triclinic Ag5Au4Sn [P-1, no. 2] by DFT-r2SCAN => volume per atom 17.9 Å3/atom
cubic Al2La3Pd6 [Im-3m, no. 229] by DFT-r2SCAN => volume per atom 20.6 Å3/atom
cubic Pt6YZr [Fm-3m, no. 225] by DFT-r2SCAN => volume per atom 16.7 Å3/atom
rhombohedral Ta4Ti [R-3m, no. 166] by DFT-r2SCAN => volume per atom 17.8 Å3/atom
monoclinic Li11P5Ti [Cm, no. 8] by DFT-r2SCAN => volume per atom 15.3 Å3/atom
Mg2SnGeP4 [I-4] by r²SCAN+rVV10 => volume per atom 23.3 Å3/atom
trigonal Fe2Si [P-3m1, no. 164] by DFT-r2SCAN => volume per atom 10.6 Å3/atom
Ho3Cu3Sb4 [I-43d] by DFT-r2SCAN => volume per atom 21.5 Å3/atom
γ-NOTa by DFT-r2SCAN => volume per atom 13.5 Å3/atom [observed: volume 13.51 Å³/atom (diffraction)]
Ta3GaC [Cmcm] by DFT-r2SCAN => volume per atom 14.6 Å3/atom
Ga3Se2S2 [C2/m] by DFT-r2SCAN => volume per atom 19.8 Å3/atom
monoclinic Bi3PrSe6 [P21/m, no. 11] by r²SCAN+rVV10 => volume per atom 28.1 Å3/atom
NiAs-type SbTi by revTPSS => volume per atom 21.8 Å3/atom [observed: volume 22.91 Å³/atom (diffraction)]
monoclinic NiO6P2 [C2/c, no. 15] by r²SCAN+U => volume per atom 11.6 Å3/atom
orthorhombic P4Se3 [Pnma, no. 62] by HSE06+D3 => volume per atom 24.2 Å3/atom
tetragonal CoSiSm [P4/nmm, no. 129] by DFT-r2SCAN => volume per atom 18.4 Å3/atom